First-principles data

r²SCAN predicts that Zr2Ti3Sb4Te in P-3m1 has a maximum local magnetic moment of 0.35 Bohr magnetons, a Js of 0.00 T, an abs(P(EF)) of 0.0 % and a ferromagnetic stabilization energy relative to the lowest competing magnetic order of -1 meV per magnetic atom.

r²SCAN gives Rb2Sr2Ir2O9 in P-6m2 an E_f of -1.68 eV atom⁻¹.

HSE06 gives PbTa2O6 in P-31m a theoretical band gap of 4.00 eV.

r2SCAN+U gives Cd2Co3O8 in P-1 an E_f of -1.08 eV atom⁻¹.

r2SCAN+rVV10 predicts that Na2NiO2 in Cmc2_1 (no spin) has a shear modulus of elasticity of 32 GPa and a tensile modulus of 86 GPa.

r2SCAN+rVV10 predicts that TaBr2F2 in P2_1/c has a theoretical lowest direct bandgap of 1.29 eV.

HSE06 with spin-orbit coupling gives cubic PbZrO3 in Pm-3m a ΔEg (smallest vertical gap minus band gap, HSE06 with SOC) of 0.00 eV and a HSE06 energy gap without minus with spin-orbit interaction of 0.38 eV.

In experiments on BaAg2S2 (P-3m1), the volume is 23.97 Å³/atom (diffraction). HSE06 gives BaAg2S2 in I4/mmm a V/N of 22.8 Å³/atom.

In experiments on CuScO2 (3-layer polytype, R-3m), the optical gap is 3.88 eV (powder, UV-vis absorption spectra). r²SCAN predicts that 2H-CuScO2 in P63/mmc has a theoretical lowest direct bandgap of 2.57 eV.

r²SCAN predicts that Y3Mg2N4Cl in P-3m1 has a theoretical band gap of 0.00 eV.

r²SCAN gives CsPd3Se3S in P3m1 an E_f of -0.58 eV atom⁻¹.

r2SCAN+U gives BeNiCo3O8 in R3m a D_calc of 5.31 g/cm³ and a decomposition energy (negative if stable) of 106 meV/atom.